| compound | symmetry | case | theory | remark | result | expt. |
|---|---|---|---|---|---|---|
| AlSiTe3 | C2/m, No. 12 | under biaxial strain of +1.5% in the (001) plane | r2SCAN0 | - | theoretical band-gap energy 2.50 eV | - |
| ZrFe4Pd intermetallic | F-43m, No. 216 | - | r2SCAN meta-GGA | - | lattice constant a 6.934 angstrom; density ρ 8.388 g/cm³; average nearest-neighbor distance 2.592 angstrom | - |
| BaCaNi2Ru2Ge4 | C222 | - | r2SCAN meta-GGA | - | average bond length from Ba to its 16 closest atoms 3.394 angstrom | - |
| rubidium potassium iodide (RbK2I3) | P-3m1, No. 164 | - | r2SCAN meta-GGA | - | average electron effective mass 0.34 m_e | - |
| Na3ClF2 | P-3m1, No. 164 | - | PET-MAD-S 1.6 (machine-learned potential) | - | VRH shear modulus G 24.82 GPa; E_VRH 61.93 GPa; single-crystal elastic constant C11 72.25 GPa; single-crystal elastic constant C12 25.57 GPa; single-crystal elastic constant C13 27.18 GPa; single-crystal elastic constant C33 63.68 GPa | - |
| B2ClBr5 | Pm, No. 6 | 8 GPa | HSE06+D3 | - | theoretical band-gap energy 4.09 eV | - |
| BaSrNI | P-3m1, No. 164 | - | r2SCAN meta-GGA | - | frequency of the lowest Γ-point optical mode (negative values denote imaginary frequencies) 33.18 cm^-1; basal-plane (⊥ c) lattice thermal conductivity at T = 300 K 1.816 W/mK | - |
| LuRb2SbTe4 | P2/m, No. 10 | - | GGA-PBEsol | - | frequency of the lowest Γ-point optical mode (negative values denote imaginary frequencies) 36.87 cm^-1 | - |
| Sn3PbSi2 | Imm2 | - | PET-OMAD-S (machine-learned potential) | without LO-TO splitting | highest optical phonon frequency at Γ 315 cm^-1 | - |
| Sr2CdAs2 | Cmc21 | - | PET-MAD-S 1.6 (machine-learned potential) | - | volume per atom 28.9 A^3/atom | volume 28.52 Å³/atom (150 K, diffraction) |
| MoNi2 intermetallic | Fd-3m, No. 227 | - | HSE06 hybrid DFT | doubtful: a missing or small moment may come from starting with too little spin, or none | formation enthalpy 0.20 eV atom⁻¹ | - |
| BaMg2In2 | I4/mmm | - | HSE06 hybrid DFT | - | frequency of the lowest Γ-point optical mode (negative values denote imaginary frequencies) 68.27 cm^-1 | - |